G0W0 with spin-orbit coupling predicts that BaAgTeF (P4/nmm) has a theoretical energy gap of 2.6 eV.
r²SCAN+rVV10 gives CuAuBr4 (I-4) an electric field gradient Vzz at the Br site of 50.47 10²¹ V/m², an EFG asymmetry parameter η at Br of 0.62, a bromine-79 nuclear quadrupole resonance (NQR) frequency of 199.9 MHz and a ⁷⁹Br quadrupolar coupling constant CQ of 376.7 MHz.
GGA-PBE predicts that Li2PbO2 (P-3m1) has a formation energy per atom of -1.4 eV per atom.
r²SCAN+rVV10 predicts that SrZnSiSe4 (I222) has a net magnetic moment μ of 0.0 μ_B/atom.
linear response in PBEsol predicts that Mg2CoH6 (Fm-3m) has an electron-phonon mass enhancement parameter λ of 0.66.
r²SCAN+rVV10 predicts that thorium diselenide (Pnma) has an electron effective mass m* of 0.74 m_e.
linear response in PBEsol gives BaPd2P4 (I4/mmm) an electron-phonon mass enhancement parameter λ of 0.35.
r²SCAN predicts that double perovskite lanthanum zinc titanate has a theoretical direct band gap of 3.41 eV. As measured, it has a band gap of 3.9 eV (powder, diffuse reflectance).
at 0 K, r²SCAN predicts that Ca3H(BH4)2As (P21) has a largest component of the clamped Pockels tensor of 3.42 pm/V, a clamped (n³r)_max of 29.9 pm/V and a max. n³r^S/ε (ε parallel to the field) of 3.60 pm/V.
rev-vdW-DF2 predicts that lead bromide iodide (Pmn21) has a crystallographic density Dx of 6.16 g/cm³ and an E_hull (compound itself excluded from the hull) of 41 meV/atom.
rev-vdW-DF2 predicts that ThSnTe4 (Cmc21) has a crystallographic density Dx of 6.77 g/cm³ and an E_hull (compound itself excluded from the hull) of 43 meV/atom.
an independent-particle absorption spectrum with spin-orbit coupling (r²SCAN, with HSE06's shift) gives CsLuSn2O6 (Cmcm) (gap: HSE06, wavelength: 589, thickness: 500) a theoretical SOC-included offset of the absorption edge above Eg of 0.28 eV, a refractive index at 589 nm including spin-orbit coupling of 1.74 and an optical birefringence at λ = 589 nm with spin-orbit interaction of 0.106.
a calculation of effective masses (r²SCAN on HSE06's structure, without spin-orbit coupling) gives thallium tetrathiophosphate (I-43m) a ⟨mh*⟩ (r²SCAN) of 1.98 m_e, a m*_DOS,e of 5.60 m_e, a smallest principal value of the conduction-band effective mass tensor of 0.97 m_e, a maximum directional electron effective mass of 0.97 m_e, an energy separation to the next conduction band at the CBM of 0.32 eV and a DOS effective mass md* for holes of 4.37 m_e.
r²SCAN with independent particles and HSE06's gap, at 589 nm gives tetragonal STO a double refraction at 589 nm (if that is longer than the direct-gap wavelength) of 0.001 and a n at 589 nm (for ħω < direct Eg) of 2.32.
HSE gives Ca7Mg5Te4O24 (P2) a theoretical direct band gap of 5.07 eV and a theoretical fundamental gap including spin–orbit effects of 5.07 eV.
r²SCAN+rVV10 gives RbAuSe (Cmcm) an average volume per atom of 31 A^3/atom. Experiment gives it a volume of 31.76 Å³/atom (diffraction).